Formula	Symmetry	Method	Remark	Highest optical phonon frequency at Γ [cm-1]	experiment
Ni3Au3Ga2	Pmmm	MACE-MPA-0 (machine-learned potential)	without LO-TO splitting	196	-
Au5Zn	P-62m	DFT (PBEsol)	without LO-TO splitting	153	-
YFeO3	Imma	MACE-MPA-0 (machine-learned potential)	without LO-TO splitting	604	-
NbCo3	I4/mmm	PET-OMat-S (machine-learned potential)	without LO-TO splitting	231	-
TiNi6Ge	P4/mmm	DFT (PBEsol)	without LO-TO splitting	293	-
Sc3Cu2Li	P4/mmm	PET-OMAD-S (machine-learned potential)	without LO-TO splitting	351	-
Ti2VAu	P4/mmm	PET-OMat-S (machine-learned potential)	without LO-TO splitting	265	-
Cr4MgGa	P4/nmm	DFT (PBEsol)	not the ground state; doubtful; without LO-TO splitting	354	-
CoAg2CuSn2	Immm	SevenNet-l3i5 (machine-learned potential)	not the ground state; without LO-TO splitting	207	-
BaAg2SnSe3Te	P1	SevenNet-0 (machine-learned potential)	without LO-TO splitting	191	-
wurtzite LiBr	-	DFT-LDA	without LO-TO splitting	359	LiBr (Fm-3m): highest zone-centre phonon 170 cm⁻¹ (film, far-infrared transmission)
C28H12F4N4O2S2	P-1	rVV10	without LO-TO splitting	3125	-
Na2CdSiSe4	I-42m	PET-MAD-S 1.6 (machine-learned potential)	without LO-TO splitting	427	-
In2SeS	R3m	PBEsol+D3	without LO-TO splitting	272	-
UAgAl	P63/mmc	SevenNet-l3i5 (machine-learned potential)	without LO-TO splitting	255	-
NaMgAsO4	I-4	SevenNet-0 (machine-learned potential)	without LO-TO splitting	803	-